ordered Mn2Ga0.5Al0.5B2 in Cmmm
functional: MACE-MPA-0 (machine-learned potential)
formation energy: -0.42 eV per atom

AlB3N4 in Imm2
functional: PET-MAD-S 1.6+D3(BJ) (machine-learned potential)
volume: 10.2 Å³ per atom

Pb2SnTiO6 in P4/mmm
functional: PBE
remark: doubtful
mean electron effective mass: 0.76 electron masses

GaInN3Y in I4mm
functional: PBE
formation energy: -0.39 eV per atom

Li2ZrTeO6 in R3, +1.6% biaxial strain in the (0001) plane
functional: GW (G0W0 from PBEsol)
theoretical smallest direct gap: 5.125 eV

MnO3Ru in R3c, (0001)-plane biaxial strain: +2%
functional: PBE
strain normal to the (0001) plane: -2.529 %

FeTaS4 in P-6m2, +1.5% biaxial strain in the (0001) plane
functional: rev-vdW-DF2
density of states within about 0.2 eV of the Fermi level: 0.674 states/eV per atom
spin polarisation near the Fermi level: -16.35 %
largest spin moment on one atom: 1.509 μB
energy relative to the unstrained cell: 4.939 meV/atom
mean in-plane stress, positive in tension: 3.019 GPa

NiAs-type MoN in P63/mmc
functional: r2SCAN+rVV10
density of states within about 0.2 eV of the Fermi level: 0.445 states/eV per atom
mean Fermi velocity: 7.289 10⁵ m/s

S5Ta2 in C2/m
functional: RPBE
lowest optical phonon at the zone centre (negative if imaginary): -96.42 cm⁻¹

ordered Sc0.25Al0.25Ga0.5N in Pm
functional: PBE
lowest optical phonon at the zone centre (negative if imaginary): 141.2 cm⁻¹
mean electronic relative permittivity: 5.896

Se4VW in P21/c, ferromagnetically ordered
functional: r2SCAN+rVV10
density of states within about 0.4 eV of the Fermi level: 0.470 states/eV per atom
spin polarisation near the Fermi level: -4.14 %
largest spin moment on one atom: 1.656 μB

ordered PbS0.5Se0.25Te0.25 in R3m, (0001)-plane biaxial strain: -2%
functional: PBE
volume: 29.2 Å³ per atom

GdMo2O8Rb in C2/c
functional: PBE+U
lattice constant a: 10.89 Å
lattice constant b: 10.52 Å
lattice constant c: 7.887 Å
β of the conventional cell: 131.1 °

Ge7Pb in Pmm2
functional: LDA
formation energy: 0.08 eV per atom

Co3NiSi8 in C2/m, uniaxial strain ∥ [100]: -1%
functional: PET-OMat-S (machine-learned potential)
energy relative to the unstrained cell: 0.778 meV/atom
uniaxial stress, positive in tension: -1.962 GPa

Mg3MnO6Zn2 in P3m1, P3m1 configuration, 12% heteroatomic pairs
functional: PBEsol
density of states within about 0.4 eV of the Fermi level: 0.044 states/eV per atom
spin polarisation near the Fermi level: 63.35 %
largest spin moment on one atom: 3.832 μB
energy relative to the P3m1 order with 25% unlike pairs: -0.130 meV/atom

ClLiPY in R3m, (0001)-plane biaxial strain: +2.25%
functional: PBE+D3(BJ)
volume: 21.9 Å³ per atom

fluorite-type F2Mg in Fm-3m, pressurized to 16 GPa
functional: PBE0
theoretical band gap: 10.31 eV
expt.: F2Mg (P42/mnm) at ambient pressure: band gap 12.0 eV

HfTiSe3Te in P21/m
functional: rev-vdW-DF2
density of states within about 0.4 eV of the Fermi level: 0.343 states/eV per atom

ordered Hg0.5Zn0.5S in P3m1, (11-20)-plane biaxial strain: +3%
functional: PET-OMat-S (machine-learned potential)
volume: 24.2 Å³ per atom

C3Ge7Sn2 in P3m1
functional: r2SCAN+rVV10
density of states within about 0.4 eV of the Fermi level: 0.243 states/eV per atom

Pb3Si5 in Pmm2
functional: PBEsol
density of states within about 0.2 eV of the Fermi level: 0.277 states/eV per atom

Ge2O3 in Cmcm
functional: LDA
mean electron effective mass: 0.97 electron masses

ordered AlP0.5As0.5 in Pmm2
functional: PBEsol
formation energy: -0.50 eV per atom

Al2O5Si in C2/c
functional: PET-MAD-S 1.6+D3(BJ) (machine-learned potential)
volume: 8.4 Å³ per atom
expt.: Al2O5Si (P-1): volume 9.14 Å³/atom (diffraction)

Br4SnSr in P4/nmm
functional: LDA
remark: doubtful: it includes the strain energy of another functional's geometry
formation energy: -1.61 eV per atom

OSTi in P-4m2
functional: GW (G0W0 from PBEsol)
theoretical smallest direct gap: 2.151 eV

ordered Ge0.25Si0.75O2 in C2, uniaxial strain ∥ [010]: -1.2%
functional: rigid-ion Morse (force field)
volume: 14.3 Å³ per atom

ordered Si0.5Sn0.5 in F-43m
functional: MS2
mean electron effective mass: 0.27 electron masses

As2Ba2O2Zn3 in I4/mmm, (100)-plane biaxial strain: +3%
functional: PET-MAD-S 1.6 (machine-learned potential)
energy relative to the unstrained cell: 11.81 meV/atom
mean in-plane stress, positive in tension: 3.150 GPa

CGeSi in Imma
functional: RPBE
density of states within about 0.2 eV of the Fermi level: 0.147 states/eV per atom

ordered Hf0.25Zr0.75Se2 in C2/m, [100]–[010] shear strain: +1.8%
functional: PBE
energy relative to the unstrained cell: 1.250 meV/atom
shear stress: 1.030 GPa